Computed values

When CsTlIn₂Te₄ in C2/c, No. 15 is calculated with r2SCAN+rVV10, the compression modulus is 16 GPa.
We ran r2SCAN+rVV10 on MoFeGe in F-43m and found that its compression modulus is 224 GPa.
When Cu2FeSiSe4 in I-42m is calculated with DFT (r2SCAN), the compression modulus is 72 GPa.
When Li₂NiHfO₄ in P2/c, No. 13 is calculated with r2SCAN+U, the compression modulus is 128 GPa.
When Cu₂CdGeTe₂S₂ in C2, No. 5 is calculated with DFT (r2SCAN), the compression modulus is 62 GPa.
We ran DFT (r2SCAN) on Fe₈Co₃Ni in P4/mmm, No. 123 and found that its compression modulus is 198 GPa.
We ran DFT (r2SCAN) on KHfTe₂ in R3̄m, No. 166 and found that its compression modulus is 39 GPa.
We ran r2SCAN+U on cubic SrMnO₃ and found that its compression modulus is 189 GPa. In experiments on SrMnO3 (6-layer polytype, P63/mmc), the bulk modulus is 143.7 GPa (powder, synchrotron XRD in diamond anvil cell).